{"formula": "Ca4Cu", "sg": "Pm-3m", "case": "Li substituting for Cu, 1 in 8", "xc": "r2SCAN+SOC", "density of states within about 0.4 eV of the Fermi level [states/eV per atom]": 0.988}
{"formula": "Sr4NiS6", "sg": "R-3c", "xc": "optPBE-vdW", "hole mass (harmonic mean over directions) [m_e]": 0.727}
{"formula": "PdF₄", "sg": "Cmce", "xc": "r2SCAN+D3(BJ)", "volume [Å³ per atom]": 11.9, "experiment": "PdF4 (Fdd2): volume 12.57 Å³/atom (diffraction)"}
{"formula": "vacancy-ordered double perovskite Cs₂TeBr₆ (111) surface", "sg": "Fm-3m", "case": "12.6-Å-thick slab", "xc": "LDA", "electron affinity [eV]": 4.05}
{"formula": "kaliochalcite (KH₃Cu₂S₂O₁₀)", "case": "Li-for-Cu substitution (Li_{Cu}), sublattice concentration 1/4", "xc": "DSH", "remark": "doubtful", "theoretical widest gap near the Fermi level [eV]": 4.245}
{"formula": "Mg₅In₄Al", "sg": "P4/mmm", "xc": "PBEsol", "lowest optical phonon at the zone centre (negative if imaginary) [cm⁻¹]": 28.90}
{"formula": "Pb₄SSe₃", "sg": "P4/mmm", "case": "neutral Se interstitial (Seᵢ), vs. pure elements, 32 atoms/cell", "xc": "r²SCAN", "formation energy [eV]": 1.47}
{"formula": "murdochite-type Mg₆MnO₈", "case": "neutral O vacancy defect (Vac_{O}) (6-fold site), supercell of 30 atoms", "xc": "r²SCAN", "net spin moment of the cell [μB]": 6, "largest spin moment on one atom [μB]": 2.605}
{"formula": "Ag2ZnSiO4", "sg": "I-4", "case": "(100) surface, 4.9 Å film", "xc": "PBEsol", "ionization energy [eV]": 5.55}
{"formula": "SnSi₃", "sg": "P3m1", "case": "neutral Sn vacancy defect (Vac_{Sn}) (site 2 of 2), supercell of 32 atoms", "xc": "r²SCAN", "remark": "doubtful: a label or description may not fit the structure that was computed", "mean outward shift of the defect site's first shell of neighbours [Å]": -0.827, "largest shift of a host atom [Å]": 2.889}
{"formula": "CrP4", "case": "(001) film, about 11 Å thick, with Sb for the outermost P", "xc": "LDA", "work function [eV]": 4.69}
{"formula": "ZrMoN", "sg": "P4/nmm", "case": "(100) surface, 11.2 Å film", "xc": "r²SCAN", "work function [eV]": 3.22}
{"formula": "Ti₃Nb₃GeSi₂", "case": "thin film exposing the (10-10) face, around 12 Å in thickness, indices relative to the ordered structure's axes", "xc": "optB88-vdW", "work function [eV]": 4.41}
{"formula": "Ag₂MnCr₂S₆ (010) surface", "sg": "C2/m", "case": "5.1-Å-thick slab", "xc": "HSE06", "magnetic moment [μB per atom]": 0.82}
{"formula": "NiAg7Al8", "sg": "Pm-3m", "xc": "EAM (force field)", "remark": "doubtful: the cell and its end members may not have kept one structure", "energy of mixing from NiAl and AgAl in the Pm-3m structure [meV/atom]": 17.92}
{"formula": "CdSr₂Ca₂O₅", "sg": "Cm", "xc": "PBEsol", "energy of mixing from CdSr4O5 and CdCa4O5 in the C2/m structure [meV/atom]": 17.36}
{"formula": "Mg₅VRh₆", "sg": "Cmmm", "xc": "N12", "density of states within about 0.4 eV of the Fermi level [states/eV per atom]": 0.500}
{"formula": "NbMo₂S₅Se", "sg": "Cm", "case": "nanosheet, thickness 1 layer", "xc": "r2SCAN+D3(BJ)", "remark": "doubtful", "work function [eV]": 5.81}
{"formula": "Ba₃Nb₄O₁₂", "sg": "Im-3m", "xc": "LDA", "remark": "doubtful", "density of states within about 0.4 eV of the Fermi level [states/eV per atom]": 0.173}
{"formula": "PdAu₄Ag₃", "sg": "I4/mmm", "xc": "EAM (force field)", "shear modulus (Hill average) [GPa]": 35.49, "Young's modulus (Hill average) [GPa]": 98.55, "elastic constant C11 [GPa]": 177.7, "elastic constant C12 [GPa]": 141.5, "elastic constant C13 [GPa]": 131.2, "elastic constant C33 [GPa]": 165.1}
{"formula": "FeNiSe₄", "sg": "C2/m", "xc": "r2SCAN+rVV10", "lattice constant a [Å]": 12.08, "lattice constant b [Å]": 3.477, "lattice constant c [Å]": 6.155, "density [g/cm³]": 6.370, "mean distance to the nearest neighbour [Å]": 2.389, "β of the conventional cell [°]": 119.7}
{"formula": "SrMgPdSi₂ (100) surface", "sg": "I-4m2", "case": "4.2-Å-thick slab", "xc": "mBEEF", "remark": "doubtful: it includes the strain energy of another functional's geometry", "surface energy [J/m²]": 0.91}
{"formula": "NbPtAu", "sg": "Cmcm", "xc": "SevenNet-l3i5 (machine-learned potential)", "lowest optical phonon at the zone centre (negative if imaginary) [cm⁻¹]": 48.72}
{"formula": "M'-type GdTaO₄", "xc": "HSE06", "theoretical widest gap near the Fermi level [eV]": 5.680, "theoretical gap between filled and empty levels [eV]": 5.680, "largest spin moment on one atom [μB]": 6.936}